Simulation summary

At the DFT (PBEsol) level, Mg4AuAl [I422] shows a V/N of 20.1 Å^3/atom.

At the PET-OMAD-S (machine-learned potential) level, Hg2 Te3 Zn1 [Imm2] shows a formation enthalpy of -0.22 eV atom⁻¹.

At the HSE06 hybrid DFT level, Al1 Cs1 H6 Na1 Rb1 [F-43m] shows a calculated bandgap of 3.22 eV.

At the rSCAN level, rocksalt GaTe [Fm-3m] (sheared by +6.75% between the [001] and [110] axes) shows an average DOS within approximately ±0.2 eV of the Fermi level of 0.408 states/eV per atom, a Fermi velocity averaged over the Fermi surface of 10.81 10⁵ m/s and a shear stress of 1.871 GPa.

At the r2SCAN meta-GGA level, Ag1 Cu1 N2 O2 Sn2 [Pm] shows a density of 5.729 g/cc, a ⟨dNN⟩ of 1.937 Å, an a of 5.444 Å, a unit cell dimension b of 3.429 Å, a unit-cell parameter c of 7.302 Å and an angle between the a and c axes of the conventional cell of 94.37 deg.

As measured, unstrained HfO2 (monoclinic, P21/c) has a smallest direct gap of 5.61 eV (powder, 300 K, diffuse reflectance). At the HSE06 hybrid DFT level, ferroelectric orthorhombic HfO2 (-3% biaxial (001) strain at constant perpendicular cell length) shows a calculated Eg^dir of 6.198 eV.

According to rVV10, Zr4InGeN2 [P-6m2] has an average DOS within approximately ±0.2 eV of the Fermi level of 0.460 states/eV per atom.

According to HSE06 hybrid DFT, Ba6 Cd2 In3 Na1 [Immm] has an average DOS within approximately ±0.4 eV of the Fermi level of 0.710 states/eV per atom.

According to DFT (PBEsol), Ga1 Ni1 Ru2 [P4/mmm] has a density of 10.86 g/cc, a ⟨dNN⟩ of 2.541 Å, an a of 4.132 Å, a unit-cell parameter c of 2.960 Å and a Ru-site bond length averaged over the 8 nearest neighbours of 2.541 Å.

At the SCAN+rVV10 level, double perovskite Ba2ScNbO6 [Fm-3m] shows a V/N of 13.9 Å^3/atom.

According to DFT (PBEsol), Ba3Sn2PbO9 [P-3m1] has a bulk modulus K of 137 GPa.

At the BEEF-vdW level, Ag1 Ni4 [C2/m] shows a magnetic moment per atom of 0.48 Bohr magnetons per atom.

According to r2SCAN meta-GGA, C1 F1 O3 Rb1 Sr1 [P-6m2] has a calculated Eg^dir of 4.773 eV.

At the DFT-LDA level, Ga2 Mg1 S3 Se1 [P1] (remark: doubtful: it includes the strain energy of another functional's geometry) shows a formation enthalpy of -0.93 eV atom⁻¹.

At the PET-OMat-S (machine-learned potential) level, NbAu4 [I4/m] (-2.4% uniaxial strain along [001], other dimensions held) shows a lowest zone-centre optic mode frequency (negative when imaginary) of 75.46 cm-1.

As measured, unstrained BeTe (F-43m) has a smallest direct gap of 4.1 eV (298 K). At the HISS+SOC level, BeTe [P42/mnm] (-2% uniaxial strain along [110]) shows a calculated Eg^dir of 2.696 eV.

According to DFT (PBEsol), Ga2 Ge1 O4 [Ama2] (-1% isotropic strain within the (010) plane) has a V/N of 14.4 Å^3/atom.

At the HISS level, C5 Nb1 Ru1 W3 [P3m1] shows a calculated bandgap of 0.00 eV.

At the PET-OMat-S (machine-learned potential) level, I6 Rb1 V1 [C2/m] shows a V/N of 44.5 Å^3/atom.

According to HSE06 hybrid DFT, A15 V3Au has an average DOS within approximately ±0.4 eV of the Fermi level of 0.750 states/eV per atom.

At the DFT-LDA level, Ag2 Cd1 Cl6 Sn1 [R3] shows a calculated Eg^dir of 2.482 eV.

At the r2SCAN meta-GGA level, Ge1 Y1 Zn2 [P4/mmm] (+2.4% biaxial (001) strain at constant perpendicular cell length) shows a ⟨dNN⟩ of 2.984 Å, a shortest Ge–neighbor distance in the first coordination shell of 2.984 Å and a maximum first-shell bond length around germanium of 3.043 Å.

According to DFT (PBEsol), Ba2 I1 O5 [C2] (with the lattice vectors of Sr2O5I) has an average DOS within approximately ±0.2 eV of the Fermi level of 0.443 states/eV per atom.

At the PET-OMat-S (machine-learned potential) level, Na2 S4 Sc1 Y1 [P-3m1] shows a formation enthalpy of -1.78 eV atom⁻¹.

According to DFT (PBEsol), Hg1 Mg3 Se3 Te1 [P3m1] (+2.4% biaxial (11-20) strain at constant perpendicular cell length) has a lowest zone-centre optic mode frequency (negative when imaginary) of 25.14 cm-1.

In the lab, unstrained NaCl (Fm-3m) shows a band gap of 8.97 eV. At the QSGW level, rocksalt NaCl [Fm-3m] (+2.4% isotropic strain within the (110) plane) shows a calculated bandgap of 9.19 eV.

According to r2SCAN meta-GGA, Mg1 Pb4 S3 Se2 [I4mm] has a formation enthalpy of -0.81 eV atom⁻¹.

According to DFT (PBEsol), Al2 Co6 Y3 Zr1 [R3m] has an average DOS within approximately ±0.4 eV of the Fermi level of 1.071 states/eV per atom, a GH of 49.94 GPa, a VRH Young's modulus of 132.5 GPa, a highest phonon frequency at q = 0 for the cell used in the calculation of 395.0 cm-1, a mixing energy relative to Zr2Co3Al and Y2Co3Al in the R-3m structure of 14.47 meV/atom and a Poisson's ratio νH in the Hill approximation of 0.327.

According to vdW-DF3-opt2, Hf3ZrSe8 [P2/m] (remark: doubtful: the gap is so narrow that the bands may be crossed or inverted) has a calculated Eg^dir of 0.041 eV.

According to DFT (PBEsol), Ge5 Hf1 N8 [R-3m] has a V/N of 10.6 Å^3/atom.

At the DFT (PBEsol) level, F6 Ga1 K2 Li1 [Fm-3m] (with the lattice vectors of K2LiAlF6) shows a lowest zone-centre optic mode frequency (negative when imaginary) of 95.42 cm-1.

According to DFT (PBEsol), Hg1 K1 Rb1 Te1 [I-4m2] has a static relative permittivity of 14.6.